DFT results

With DFT-r2SCAN, we obtain for Sc2CuN (R-3m) a magnetic moment per atom of 0.00 μB/atom.

Calculations on rhombohedral TlBiSe₂ (thallium bismuth selenide) (R3̄m) with DFT-HSE06 yield a calculated E_g (direct) of 0.50 eV and a calculated E_g (with SOC) of 0.12 eV.

With r²SCAN+rVV10, we obtain for cubic zirconium nitride a bulk modulus B of 269 GPa. Experimentally, ZrN (Fm-3m) has a bulk modulus of 248 GPa.

Calculations on TaVO5 (Cc) with r²SCAN+U yield a calculated E_g (direct) of 2.67 eV.

Calculations on the (100) surface of HfTiN2 (I41/amd) with DFT-PBEsol yield a γ_surf of 1.55 J m-2.

With DFT-r2SCAN, we obtain for monoclinic Sc₆Ti₂O₁₃ (Cm) a crystal density of 3.57 g/cc and a cohesion energy of 7.04 eV/atom.

Calculations on orthorhombic Mg₃CdPo₄ (Pmn2₁) with r²SCAN+rVV10 yield a magnetic moment per atom of 0.00 μB/atom.

With DFT-HSE06, we obtain for tetragonal LiCuO (I4/mmm) a calculated E_g (direct) of 2.99 eV.

With HSEsol, we obtain for Cs2P4O11 (P21212) a calculated E_g (direct) of 6.75 eV, a calculated E_g (with SOC) of 6.75 eV, a crystal density of 2.66 g/cc and an E_hull (compound itself excluded from the hull) of 16 meV atom⁻¹.

Calculations on Au3AsS3 (R3c) with r²SCAN+rVV10 yield a magnetic moment per atom of 0.00 μB/atom.

With DFT-r2SCAN, we obtain for Pt2InBi (P-6m2) a magnetic moment per atom of 0.00 μB/atom.

Calculations on rock-salt SnSe (Fm-3m) with r²SCAN+rVV10 yield an atomic volume of 26.8 A^3/atom. Experiment gives it a volume of 27.27 Å³/atom (diffraction).

Calculations on Ti6SnTe (Pm-3) with r²SCAN+rVV10 yield a G-modulus of 60 GPa and a Young's modulus E of 154 GPa.

With r²SCAN with the gap of HSE06, with independent particles, we obtain for orthorhombic PbBiO₂I (lead bismuth oxyiodide) (Cmcm) an extinction coefficient κ of the film at a wavelength of 633 nm of 0.00 and a real part of the film's complex refractive index at 633 nm of 2.56.

With r²SCAN+U, we obtain for rhombohedral CuBe₄CoO₆ (R3m) a bulk modulus B of 216 GPa.

With DFT-r2SCAN, we obtain for a (101)-oriented surface of orthorhombic SmNiH₄ (Cmcm) (spin-restricted) a vacuum work function of 3.48 eV.